DFT results

When Fe5B6 in No. 65 is calculated with r2SCAN meta-GGA, the maximum local magnetic moment is 1.90 μ_B, the saturation magnetization is 1.22 T, the magnitude of the spin polarisation P at the Fermi energy is 45 % and the energy gain of the FM state over the most stable alternative spin configuration is 7 meV per magnetic atom.

We ran r2SCAN meta-GGA on MnPdCr4S8 in No. 216 (temperature: 300) (remark: without scattering by electrons or spins; metallic, and in good metals electrons carry most of the heat; the lattice part leaves out scattering by electrons, so may be too high) and found that its max. principal κL (300 K, BTE, r2SCAN) is 3.34 W/(m·K), its isotopically pure average lattice thermal conductivity at 300 K (r2SCAN, BTE) is 3.36 W/(m·K), its a-axis lattice thermal conductivity at 300 K (r2SCAN, phonon BTE) is 3.34 W/(m·K), its κL along b at 300 K (r2SCAN, phonon BTE) is 3.34 W/(m·K) and its lattice contribution to the c-axis thermal conductivity at 300 K from Boltzmann transport theory at the r2SCAN level is 3.34 W/(m·K).

We ran r2SCAN meta-GGA on NiZr2N2 in I4/mmm and found that its B0 is 240 GPa.

We ran r2SCAN meta-GGA on ordered In0.875Al0.125As in No. 216 and found that its electron-phonon coupling strength calculated with r2SCAN at a hole concentration of 0.1 per atom is 0.29, its logarithmic average phonon frequency ω_log at 0.1 holes per atom in r2SCAN is 11.1 meV, its superconducting critical temperature Tc at a hole doping of 0.1 per atom (anisotropic theory, r2SCAN) is 0.0 K and its r2SCAN superconducting transition temperature at a doping of 0.1 holes per atom is 0.0 K.

When HfFeGe in No. 189 is calculated with r2SCAN meta-GGA (remark: the magnetic order is undecided), the maximum local magnetic moment is 2.30 μ_B, the saturation magnetization is 0.13 T, the magnitude of the spin polarisation P at the Fermi energy is 17 % and the energy gain of the FM state over the most stable alternative spin configuration is -72 meV per magnetic atom.

When Au4InSb3 in No. 187 is calculated with r2SCAN+rVV10, the ΔHf is -0.06 eV per atom.

We ran r2SCAN meta-GGA on CoPt8 in No. 139 and found that its B0 is 260 GPa.

We ran r2SCAN meta-GGA on MgZn3O4 in Pmn21 and found that its ε_elec from r2SCAN is 3.78.

We ran optB86b-vdW on BeHfTe in No. 63 and found that its magnetic moment per atom is 0.00 μ_B/atom.

We ran MPB, on r2SCAN with the gap of HSE06 on Mg2Ge3O8 in No. 212 and found that its minimum pitch between two waveguides at 532 nm is 1406 nm.

When PrIr3Al2 in No. 191 is calculated with r2SCAN meta-GGA, the ΔHf is -0.91 eV per atom.

When Sc3CBi in Pm-3m is calculated with r2SCAN, quasi-harmonic to first order, the r2SCAN-calculated average linear thermal expansivity at T = 300 K is 10.41 10⁻⁶/K, the linear thermal expansivity α averaged from 300 K to 1000 K using the r2SCAN meta-GGA is 11.5 10⁻⁶/K, the mode-averaged Grüneisen parameter at 300 K calculated with the r²SCAN functional is 1.55 and the (∂P/∂T)_V at 300 K (r2SCAN) is 3.03 MPa/K.

We ran r2SCAN meta-GGA on Tb5Zn2Sb in No. 140 and found that its volume per atom is 26.2 Å^3/atom.

When the (111) facet of Li2Sm2Si3 in No. 63 is calculated with r2SCAN meta-GGA, the electron work function is 2.96 eV.

We ran r2SCAN, of the electrons alone, at long wavelengths on Bi2TeS2 in No. 160 and found that its Δn is 0.939 and its optical refractive index is 3.872.

When Y2SiO5 (C2/c) is measured, the formation enthalpy is -2868 kJ/mol, or -3.716 eV/atom (high-temperature drop solution calorimetry). When X2-Y2SiO5 in C2/c is calculated with r2SCAN meta-GGA, the ΔHf is -3.66 eV per atom.